Simulation summary

orthorhombic barium titanate (BaTiO3) (#20) | HSE06 | volume per atom 13.2 Å3/atom; vs experimental value: BaTiO3 (R3m): volume = 12.84 Å³/atom (diffraction)
cubic Ru3Ta (#221) | SevenNet-0 (machine-learned potential) | volume per atom 14.9 Å3/atom
trigonal SiGe (#156), +1.5% (0001) biaxial strain | r2SCAN | volume per atom 21.8 Å3/atom
trigonal TiW2Ta3 (#156) | MS0 | volume per atom 16.6 Å3/atom
beta-V2O5 (P21/m), +2.4% biaxial strain in the (001) plane | rVV10 | volume per atom 11.9 Å3/atom; vs experimental value: unstrained V2O5 (Pmmn): volume = 12.80 Å³/atom (292 K, diffraction)
trigonal Sn6STe5 (#164) | N12 | volume per atom 30.1 Å3/atom
hexagonal Ru4C2SSe (#187) | LDA | volume per atom 12.5 Å3/atom
orthorhombic ZnNiY2Si2 (#25) | r2SCAN | volume per atom 18.9 Å3/atom
rhombohedral CdZnC2N4 (#166), 1:1 superlattice | PET-OMat-S (machine-learned potential) | volume per atom 12.4 Å3/atom
monoclinic Mg4SrS3O2 (#8) | PBEsol | volume per atom 16.1 Å3/atom
tetragonal Zr2HfAs4 (#122) | mBEEF | volume per atom 18.8 Å3/atom
tetragonal Pd5Ge2Si3 (#123) | rev-vdW-DF2 | volume per atom 15.1 Å3/atom
rhombohedral NbAu3Se3Te (#160) | r2SCAN | volume per atom 28.5 Å3/atom
zinc-blende indium nitride, -3% (110) biaxial strain | PBEsol | volume per atom 15.0 Å3/atom; vs experimental value: unstrained InN (P63mc): volume = 15.39 Å³/atom (diffraction)
orthorhombic tantalum pentoxide (Ta2O5) (#59), -1% (001) biaxial strain | r2SCAN+SOC | volume per atom 13.6 Å3/atom; vs experimental value: unstrained Ta2O5 (Pmmm): volume = 12.73 Å³/atom (diffraction)
tetragonal Rh2W5Ta (#115) | rVV10 | volume per atom 16.3 Å3/atom
rhombohedral LaK2RbBr6 (#146) | r2SCAN+SOC | volume per atom 41.8 Å3/atom
rhombohedral VCu3Se3Te (#160) | vdW-DF-C09 | volume per atom 21.7 Å3/atom
rhombohedral Ga3ScZn2O8 (#166) | r2SCAN+D3(BJ)-ATM | volume per atom 10.6 Å3/atom
hexagonal GaRe2C (#194) | PET-OMat-S (machine-learned potential) | volume per atom 12.8 Å3/atom
Ta2V3Co (R-3m) | LDA | volume per atom 13.6 Å3/atom
monoclinic WMoY2O8 (#5) | HSE03 | volume per atom 12.1 Å3/atom
HgIn2Te3Se (Cm) | HSE06 | volume per atom 34.6 Å3/atom
Ga3BN3P (P3m1) | PET-OMAD-S (machine-learned potential) | volume per atom 11.5 Å3/atom